Within r²SCAN+D3(BJ), Pb substituting for Ga (site 1 of 8) in Ga8TeSe4S3 (space group P3m1) (1 in 24) is found to have a substitution energy E_sub of 1.63 eV.

An Ag substitutional on Hg (site 2 of 4) in Hg8STe7 (space group Fmm2) (1 of 16 replaced) was studied in PBEsol, where its computed gap between the highest occupied and lowest unoccupied levels equals 0.000 eV.

A neutral vacancy on the Y sublattice in Y2ScGa9 (space group P4/mmm) (48-atom supercell, referenced to the pure elements) was studied in r2SCAN, where its E_f equals 2.96 eV.

Ti3NbMn4 (space group Pmmm) was studied in r²SCAN+SOC, where its average DOS within approximately ±0.4 eV of the Fermi level equals 1.039 states/eV per atom.

LaNbO4(010) surface (space group P2/c) (thickness t = 5.7 Å) was studied in HSE06, where its EA equals 1.85 eV.

Within r2SCAN, BaAu2GaAl (space group I-4m2) is found to have an a of 4.490 angstrom and a unit-cell edge length c of 11.54 angstrom.

Pt2Ag3(101) surface (space group I4/mmm) (thickness t = 5.5 Å) was studied in PBEsol, where its surface energy γ equals 1.58 J m⁻².

Experimentally, undoped CsPbCl2Br (alloy, Pnma) has a band gap of 2.88 eV. A Tl substitutional on Pb in CsPbCl2Br (space group Cmmm) (1 of 6 replaced) was studied in HSE06, where its computed width of the largest electronic gap close to EF equals 2.208 eV and its computed gap between the highest occupied and lowest unoccupied levels equals 0.000 eV.

Within Stillinger-Weber (force field), HgZn2Se3 (space group Cc) is found to have a polycrystalline shear modulus in the Voigt-Reuss-Hill approximation of 24.45 GPa, an E_VRH of 64.73 GPa, a Voigt-Reuss-Hill Poisson ratio ν_VRH of 0.324, a polycrystalline longitudinal sound velocity of 3.818 km/s, a transverse acoustic velocity vT in polycrystalline form of 1.949 km/s and a Debye temperature from elastic constants of 224.0 K.

Ba3SrFe2O9 (space group P-3m1) was studied in PBEsol (remark: not the ground state), where its maximum atom-resolved spin moment equals 2.170 μ_B.

RuCuAl (space group F-43m) was studied in LDA, where its compression modulus equals 172 GPa.

The (100) surface of ScIn3AlN5 (space group Imm2) (6.9 Å film) was studied in HSE03, where its EA equals 4.08 eV.

Within HSE06, a neutral vacancy on the Zr sublattice (site 2 of 4) in HfZr5N3 (space group Cmmm) (36-atom supercell, referenced to the pure elements) (remark: doubtful: it includes the strain energy of another functional's geometry) is found to have an E_f of 4.42 eV.

Lu2Si2O7 (space group P2_1/c) was studied in PBEsol+D3 (remark: doubtful), where its hole effective mass (harmonic mean over directions) equals 2.286 m_0.

Within r²SCAN+D3(BJ), a 2D sheet of HfSnS4 (space group P2_1/m) (1L) is found to have an EA of 5.19 eV.

Within HSE06, a neutral Ge-on-Sn antisite in SnGe7 (space group C2/m) (32-atom cell) is found to have an average DOS within approximately ±0.4 eV of the Fermi level of 0.021 states/eV per atom.

A neutral vacancy on the O sublattice (site 4 of 8) in Mg3Zn5O8 (space group Pm) (32-atom supercell) was studied in HSE06@PBE, where its computed width of the largest electronic gap close to EF equals 2.584 eV and its computed gap between the highest occupied and lowest unoccupied levels equals 2.584 eV.

A Si substitutional on Ga (next to 6 Mg and 3 Sc) in MgScGa (space group P31m) (1 of 9 replaced) was studied in MACE-MPA-0 (machine-learned potential), where its substitution energy E_sub equals 0.00 eV.

MgCd4ZnTe6 (space group P3m1) was studied in r²SCAN+D3(BJ)-ATM, where its computed width of the largest electronic gap close to EF equals 1.385 eV and its computed gap between the highest occupied and lowest unoccupied levels equals 1.385 eV.

A neutral Pd-on-P antisite in BaPdP (space group P213) (24-atom cell) was studied in PBEsol, where its average DOS within approximately ±0.4 eV of the Fermi level equals 0.418 states/eV per atom.

RaAgPoF(101) surface (space group P4/nmm) (thickness t = 8.4 Å) was studied in HSE06, where its computed bandgap energy equals 0.97 eV.

A Co substitutional on Cu in CaCuAs (space group P31m) (1 of 9 replaced) was studied in HSE06 (remark: doubtful: it includes the strain energy of another functional's geometry), where its substitution energy E_sub equals -0.07 eV.

A neutral vacancy on the Al sublattice (site 6 of 6) in Al6P2As3Sb (space group Pmm2) (24-atom supercell) was studied in HSE06 (remark: doubtful: the moment doesn't fit the electron count, so bands are partly filled on this k-mesh), where its computed gap between the highest occupied and lowest unoccupied levels equals 0.000 eV, its net spin magnetisation per cell equals 0.750 μ_B and its maximum atom-resolved spin moment equals 0.098 μ_B.

Within PBEsol, a neutral Ir-on-Ga antisite defect (12-fold site) in ZrIrGa5 (space group P4/mmm) (28-atom supercell) is found to have an average DOS within approximately ±0.4 eV of the Fermi level of 0.299 states/eV per atom.

Within r²SCAN+D3(BJ)-ATM+SOC, Zr3Ti4As4 (space group Immm) is found to have an average DOS within approximately ±0.4 eV of the Fermi level of 0.597 states/eV per atom.

The (11-20) surface of Ba2NiGe (space group R3m) (6.4 Å film) was studied in mTASK, where its work function equals 1.54 eV.

Within rMS-RPBEl, a Mo substitutional on Sn in SrSnO3 (space group Imma) (1 of 8 replaced) (remark: doubtful: differences from other cells or methods may come from unequal k-meshes, smearings or other settings) is found to have a maximum atom-resolved spin moment of 1.593 μ_B.

Within r2SCAN, a vanadium substitutional on Ta in TaNi (space group P4/nmm) (1 of 16 replaced) is found to have an a of 3.131 angstrom, a unit-cell edge length c of 5.759 angstrom, an average distance from the impurity site to the 14 nearest atoms of 2.824 angstrom and a relative change in volume per atom of -0.989 %.

Within HISS, Cd5ZnO6 (space group C2/m) is found to have a computed minimum direct band gap of 2.061 eV.

Within PBEsol, a S substitutional on Br (2-fold site) in InCdBr3 (space group Pnma) (1 of 24 replaced) is found to have a substitution energy E_sub of 1.43 eV.

Within PBEsol, a Cu substitutional on Ni (site 3 of 4) in MnFe2Ni3 (space group P4/mmm) (x_Cu = 8.33%) is found to have an average DOS within approximately ±0.4 eV of the Fermi level of 1.040 states/eV per atom, a spin polarization P close to the Fermi level of 1.33 %, a net spin magnetisation per cell of 31.05 μ_B and a maximum atom-resolved spin moment of 2.546 μ_B.

B1 ZrN was studied in v2-sregTM, where its average DOS within approximately ±0.4 eV of the Fermi level equals 0.319 states/eV per atom.